DFT results

crystal; symmetry; system; method; theoretical band gap [eV]; lab value
TiVAl2; -; (100) film, about 8 Å thick ({110} on the underlying tetragonal axes); DFT (LDA); 0.00; -
(010)-oriented BiSb₃Te₆ surface; P2₁/m; film thickness 4.3 Å; DFT (r2SCAN); 1.18; bulk BiSb3Te6 (alloy, R-3m): band gap = 0.17 eV (FTIR absorption edge)